DFT results

We ran DFT (LDA) on a 2D sheet of 4Hc-tantalum diselenide (P6₃mc) (4 layers thick) and found that its DOS within ~0.2 eV of EF is 0.784 states/eV per atom.
We ran DFT-PBE on a wurtzite zinc oxide(10-10) slab (11.4 Å thick layer) and found that its surface energy is 0.85 J/m^2.
When WMoO₆ (P4mm) is calculated with DFT-HSE06, the calculated largest gap near EF is 1.217 eV and the calculated HOMO-LUMO energy gap ΔEHL is 1.217 eV.
When HfNb₃Ti₂C₆ (C2/m) is calculated with DFT-PBEsol, the enthalpy of formation is -0.81 eV per atom.
We ran DFT-PBE on the (010) surface of monoclinic HfO2 (P21/c) (7.7 Å film) and found that its IP is 3.73 eV.
When Hf incorporated on the Y sublattice (HfY) in Y₃SiN₄Br (P-43m) (on 1 of 12 sublattice sites) is calculated with DFT-PBE, the unit cell dimension a is 5.229 Å, the mean dopant–neighbour distance over the 6 closest atoms is 2.371 Å and the relative change in volume per atom is -0.999 %.
We ran DFT (LDA) on Zr₃TiSe₈ (Pmm2) (remark: doubtful: it includes the strain energy of another functional's geometry) and found that its enthalpy of formation is -1.13 eV per atom.
When a neutral Ga-on-Al antisite in GaAlPSb (Pmm2) (32-atom cell, from the pure elements) is calculated with DFT-PBE, the E_f is 0.21 eV.
We ran r2SCAN+D3(BJ)-ATM on a TiSi2-type titanium digermanide(100) slab (6.2 Å thick layer) and found that its DOS within ~0.2 eV of EF is 0.747 states/eV per atom.
When the (010) surface of Ga3AlP2As2 (Cm) (8.0 Å film) is calculated with HSE06@PBE, the IP is 5.66 eV.
We ran DFT-PBE on Ba3Sr2Al9 (R3m) and found that its enthalpy of formation is -0.23 eV per atom.
When an AgCu₂Sn(010) slab (P2₁/m) (8.7 Å thick layer) is calculated with DFT (LDA), the WF is 4.85 eV.
When a GaAl₂PAs₂(11-20) slab (P3m1) (4.0 Å thick layer) is calculated with PBE+D3(BJ), the conduction band minimum below the vacuum level is 3.70 eV.
When a neutral W-on-Al antisite in W2AlN (P63/mmc) (32-atom cell, from the pure elements) is calculated with DFT-r2SCAN, the E_f is 1.42 eV.
We ran r2SCAN+D3(BJ) on a neutral Se vacancy defect (VSe) (next to 3 Mo) in NbMoSe₄ (P-6m2) (supercell size: 24 atoms) and found that its DOS within ~0.4 eV of EF is 0.451 states/eV per atom.
We ran DFT-PBEsol on Sb incorporated on the Si sublattice (SbSi) in magnesium silicon nitride (P3m1) (on 1 of 9 sublattice sites) and found that its unit cell dimension a is 3.142 Å, its lattice parameter c is 5.275 Å, its average nearest-neighbor distance at the doped site is 1.926 Å and its relative change in volume per atom is 3.755 %.
When Ti₆Pt₇Al₁₆ (Fm-3m) is calculated with DFT-PBE, the enthalpy of formation is -0.81 eV per atom.
We ran LAK on AlGaN₂ (Cm) and found that its calculated Eg is 3.90 eV.
We ran DFT (LDA) on 3C-gallium phosphide and found that its K0 is 88 GPa. Experiment gives it a bulk modulus of 88 GPa (293 K).
When AgP₂BiSe₆ (R-3) is calculated with r2SCAN+D3(BJ), the mean atomic volume is 25.6 Å^3/atom. In experiments on it, the volume is 25.30 Å³/atom (293 K, diffraction).
We ran optB88-vdW on CdTeMoO₆ (P-42₁m) and found that its conduction-band effective mass is 1.59 m_0.
We ran DFT-PBE on Sn incorporated on the In sublattice (SnIn) in InAl₂P₃ (Cm) (on 1 of 6 sublattice sites) (remark: doubtful) and found that its ΔE_sub is 1.09 eV.
When a ferric oxide(0001) slab (R-3c) (8.9 Å thick layer) is calculated with rigid-ion Morse (force field), the surface energy is 3.66 J/m^2. In experiments on Fe2O3 (haematite, R-3c), the mean surface energy is 1.357 J/m² (surface free energy in vacuo).
When the (10-10) surface of wurtzite AlP (P63mc) (6.7 Å film) is calculated with PBE+D3(BJ) (remark: doubtful: it includes the strain energy of another functional's geometry), the surface energy is 1.01 J/m^2.
We ran DFT-r2SCAN on GaAl₄P₅ (I-4) and found that its directional harmonic mean hole mass ⟨1/mh*⟩⁻¹ is 0.335 m_0.
We ran DFT-PBE on CoCu (P-6m2) and found that its DOS within ~0.2 eV of EF is 0.976 states/eV per atom, its average vF is 3.301 10⁵ m/s, its spin polarization P close to the Fermi level is -66.06 % and its max. atomic spin moment ms is 1.600 μB.
When Ge₂Si (P3m1) is calculated with DFT-HSE06, the calculated largest gap near EF is 0.646 eV and the calculated HOMO-LUMO energy gap ΔEHL is 0.646 eV.
We ran DFT-PBEsol on a neutral Ir vacancy defect (VIr) in LaIrSi₃ (I4mm) (relative to the pure elements, supercell of 45 atoms) and found that its E_f is 3.69 eV.
When a sheet of InTe (P63/mmc) (3 layers) is calculated with PBE+D3(BJ), the conduction band minimum below the vacuum level is 4.20 eV.
We ran PET-OMat-S (machine-learned potential) on a TiPtSi₂(010) slab (Pmn2₁) (10.9 Å thick layer) and found that its surface energy is 1.49 J/m^2.
When Cd substituting for Hg in HgZn4Te5 (I-4) (1 in 4) is calculated with DFT-r2SCAN, the calculated largest gap near EF is 1.339 eV and the calculated HOMO-LUMO energy gap ΔEHL is 1.339 eV.
We ran DFT-PBE on an Al₂AsP(11-20) slab (P3m1) (7.9 Å thick layer) and found that its conduction band minimum below the vacuum level is 3.83 eV.